At the r2SCAN level, Eu2CoAl4Ge2 (I4/mmm) shows an average volume per atom of 19.4 Å^3/atom. According to r²SCAN+rVV10, Bi3Se4Br (C2/m) has an average volume per atom of 28.8 Å^3/atom. In experiments on LiBaSb (P63/mmc), the volume is 31.22 Å³/atom (293 K, diffraction). At the r²SCAN+rVV10 level, LiBaSb (P63/mmc) shows an average volume per atom of 31.6 Å^3/atom. At the r2SCAN level, CaLa2Ni2Pt7 (R-3m) shows an average volume per atom of 18.3 Å^3/atom. According to r2SCAN, CaSn2O2(PO4)2 (Fddd) has an average volume per atom of 12.1 Å^3/atom. At the r²SCAN+rVV10 level, Bi34Ir3Br37 (P1) shows an average volume per atom of 32.7 Å^3/atom. At the r2SCAN level, Cr21Fe2C6 (Fm-3m) shows an average volume per atom of 10.2 Å^3/atom. At the r²SCAN+rVV10 level, C13H16ClCuN3O3 (P-1) shows an average volume per atom of 9.2 Å^3/atom.